crystal & symmetry & system & functional & remark & result & measured \\
\hline
rock-salt CsH & Fm-3m & - & BLYP & - & a-axis lattice constant 6.596 angstrom & a = 6.389 Å (rock-salt) \\
Cd4P2I3 & Pbca & - & vdW-DF3-opt2 & - & calculated minimum direct band gap 1.44 eV & - \\
chalcopyrite CuAlS2 & - & - & BLYP & - & isotropic modulus of rigidity 36.0 GPa; polycrystalline Young's modulus E 91.8 GPa; polycrystalline Poisson's ratio ν 0.276; second-order elastic constant C11 97.4 GPa; second-order elastic constant C12 50.7 GPa; second-order elastic constant C13 54.3 GPa & - \\
Ba2CuTeO6 & C2/m & - & PBE & it relaxed far from the starting structure & spin moment at the Cu site 0.53 μ_B & - \\
wurtzite BeO & P63mc & at the r2SCAN geometry & HSE06 & - & calculated Eg 9.57 eV & band gap 10.6 eV (wurtzite) \\
orthorhombic PtSi & - & - & optB88-vdW & - & a-axis lattice constant 5.709 angstrom; lattice parameter b 3.642 angstrom; lattice parameter c 5.995 angstrom & a = 5.93 Å (oP8, on the paper's own axes) \\
T′-Nd2CuO4 & I4/mmm & - & optB86b-vdW & - & a-axis lattice constant 3.953 angstrom; lattice parameter c 12.223 angstrom & a = 3.941, c = 12.163 Å (Nd2CuO4 type (T')) \\
orthorhombic SrPbO3 & Pnma & on the r2SCAN structure & QSGW with the vertex & - & calculated Eg 2.01 eV & band gap 1.76 eV (optical) \\
zinc blende AgI & - & - & RPBE & - & ΔEf -0.31 eV/atom & formation enthalpy -0.3233 eV/atom (zinc blende (γ)) \\
PbO-type FeSe & - & - & PBE+U & - & volume 27.6 Å³ per atom & volume 19.66 Å³/atom (295 K, diffraction) \\
wurtzite AlN & - & - & HSE06+D3 & of the electrons alone, at long wavelengths & RI 2.03; birefringence δ 0.0444 & refractive index 2.2 (wurtzite, 300 K) \\
calcite-type FeBO3 & R-3c & - & HSE06+D3 & D3 may have made this false & volume 8.8 Å³ per atom & volume 8.95 Å³/atom (diffraction) \\
CdCl2 & R-3m & - & revPBE & it relaxed far from the starting structure & a-axis lattice constant 3.966 angstrom; lattice parameter c 23.817 angstrom & a = 3.854 Å (CdCl2 type) \\
NdGaO3 & Pnma & - & r2SCANh & - & ΔEf -2.96 eV/atom & - \\
Ba4Ge3S9Cl2 & P63 & - & r2SCAN+D4 & - & a-axis lattice constant 9.826 angstrom; lattice parameter c 12.092 angstrom & a = 9.82, c = 12.054 Å (293 K, diffraction) \\
spinel MgCr2O4 & - & - & PBEsol & - & a-axis lattice constant 8.291 angstrom & a = 8.321 Å (spinel) \\